Compound  Space group  Case  experimental value  Functional  Remark  Result
α-MgH2  P42/mnm  at 4 GPa  -  PW91  -  calculated minimum direct band gap 4.773 eV
As2O5  Fdd2  -1.2% biaxial strain in the (100) plane  -  DFT-PBEsol  -  strain-induced change in total energy 0.930 meV atom⁻¹; mean in-plane stress σ_∥ (positive = tensile) -0.561 GPa
WZ InP  -  at 0.5 GPa  -  DFT-PBEsol  -  lowest q = 0 optical phonon frequency ν_opt (minus sign if imaginary) 49.58 1/cm
hexagonal TlNa₂BC₂  P-6m2  -  -  DFT-PBE  -  average DOS within approximately ±0.2 eV of the Fermi level 0.256 states/eV per atom
monoclinic SnSi₇  Pm  +1% biaxial strain in the (001) plane  -  GFN1-xTB (tight binding)  -  average volume per atom 23.3 Å³ per atom
hexagonal MoP  P-6m2  +3.6% uniaxial strain along [11-20]  -  DFT (r2SCAN)  -  average DOS within approximately ±0.2 eV of the Fermi level 0.422 states/eV per atom; average v_F 5.774 10⁵ m/s
trigonal Al₃YB₂N₆  P3m1  on the lattice of InAl3B2N6  -  DFT-PBEsol  -  m_e* 1.45 m_e
alpha-AgF2  Pbca  -  volume 13.59 Å³/atom (diffraction)  optB88-vdW  doubtful: the cell may not be fully relaxed  average volume per atom 14.1 Å³ per atom
Co3PtNi4Si4  Pm  -  -  SevenNet-0 (machine-learned potential)  -  Hill-averaged shear modulus G_H 42.45 GPa; polycrystalline Young's modulus (Hill) 118.5 GPa
trigonal AlGaP₂  P3m1  -  -  GFN1-xTB (tight binding)  -  bulk modulus 69 GPa
pre-perovskite TiPbO₃  I4/m  +2% uniaxial strain along [001]  -  PET-MAD-S 1.6 (machine-learned potential)  -  strain-induced change in total energy 2.837 meV atom⁻¹; uniaxial stress (tension positive) 3.047 GPa
cubic CdTe  -  -3% biaxial strain in the (001) plane  -  SevenNet-0 (machine-learned potential)  -  strain-induced change in total energy 6.304 meV atom⁻¹; mean in-plane stress σ_∥ (positive = tensile) -0.902 GPa